DFT results

With r2SCAN+rVV10, we obtain for GaNaBrCl₃ [No. 8] a V/N of 27.0 Å³ per atom.

Calculations on NbAsS [No. 71] with r2SCAN meta-GGA (remark: the magnetic order is undecided) yield a magnetic moment of 0.12 μ_B/atom.

In experiments on K3V5O14 (P31m), the volume is 14.72 Å³/atom (100 K, diffraction). With r2SCAN+rVV10, we obtain for potassium pentavanadate [No. 157] a V/N of 14.3 Å³ per atom.

Calculations on Cu₂Pt₄IrRh₂ [No. 71] with r2SCAN+rVV10 yield a density ρ of 17.29 g/cm^3, a cohesive energy of 5.84 eV atom⁻¹ and an electronic DOS g(EF) of 1.035 per eV per atom.

With phonons alone in PBEsol, at 300 K, we obtain for NaYbIn4 [P-6m2] an electron mean free path at 300 K of 8.9 nm.

Calculations on AgBiP2S6 [R3] with HSE06 hybrid DFT yield a magnetic moment of 0.00 μ_B/atom.

With r2SCAN meta-GGA, we obtain for TiNiH [P4/mmm] a density ρ of 6.23 g/cm^3, a decomposition energy ΔEd (compound minus competing phases) of 129 meV/atom, a cohesive energy of 4.26 eV atom⁻¹ and an electronic DOS g(EF) of 0.46 per eV per atom.

Calculations on Be₂LiBS₄ [No. 121] with r2SCAN, at 0 K, by one route yield a Ps of 0.0 μC cm⁻².